We ran HSE06 on MoSe3 (P21/m) (remark: doubtful: the step to a band edge, which was taken from another method's bands, may not hold here) and found that its calculated smallest direct gap is 0.628 eV. When AlBN2 (P3m1) (+2% biaxial strain in the (0001) plane) is calculated with PBE, the hole effective mass (harmonic mean over directions) is 0.798 m₀. We ran MACE-MPA-0 (machine-learned potential) on B2 OsSi (sheared by +4.5% between the [110] and [001] axes) and found that its lowest q = 0 optical phonon frequency ν_opt (minus sign if imaginary) is 147.4 1/cm. When ZrGeO4 (P4/mmm) is calculated with rigid-ion Morse (force field), the mean atomic volume is 10 Å³/atom. Measurements on ZrGeO4 (I41/a) find a volume of 10.41 Å³/atom (diffraction). When Ti3Se2Te4 (P3m1) is calculated with r2SCAN+rVV10, the density of electronic states g(E) within roughly 0.2 eV on either side of the Fermi level is 0.379 states/eV per atom. We ran MACE-MPA-0+D3(BJ) (machine-learned potential) on Ti2SnPb3O9 (Cm) and found that its lowest q = 0 optical phonon frequency ν_opt (minus sign if imaginary) is -31.90 1/cm. We ran PBE+U on Co2FeCs3F9 (P63/mmc) and found that its mean atomic volume is 17 Å³/atom. When GaYP2 (P-4m2) is calculated with PBEsol, the ΔHf is -0.6 eV/atom. When TlAlAs2 (P4/mmm) (at 4.5 GPa) is calculated with PBEsol, the mean atomic volume is 20 Å³/atom. When Ni5PdCoFe7 (P4mm) (biaxially strained by -1.5% in the (001) plane, cell otherwise fixed) is calculated with PBEsol, the average nearest-neighbour interatomic distance is 2.458 Å, the min. Co–1NN distance is 2.442 Å and the maximum first-shell Co–neighbour separation r_max is 2.477 Å. When Ti3NbC4 (Pmmm) is calculated with PBEsol, the mean atomic volume is 10 Å³/atom. We ran MS2 on ordered Zr0.25Ti0.75Si (Pm) (under an applied pressure of 2 GPa) and found that its calculated E_gap is 0.0 eV. We ran HSE06@PBE on ordered GaTe0.5Se0.5 (P3m1) and found that its calculated E_gap is 1.0 eV. Experimentally, GaTe0.5Se0.5 (alloy, monoclinic, C2/m) has a band gap of 1.8 eV (nanostructure, photoluminescence). We ran PBE on rock-salt NaCl (Fm-3m) and found that its one-third of the trace of the high-frequency dielectric tensor is 2.483, its directionally averaged long-wavelength refractive index is 1.576 and its Δn (ne − no) is 0.000. Experimentally, NaCl (Fm-3m) has an electronic permittivity of 2.25 (table mostly at 300 K) and a refractive index of 1.5443 (visible light). When ZnMg2O3 (Immm) is calculated with GLLB-SC (remark: doubtful), the hole effective mass (harmonic mean over directions) is 2.679 m₀. We ran WC on a 2D sheet of SnTiSe4 and found that its WF is 5.9 eV.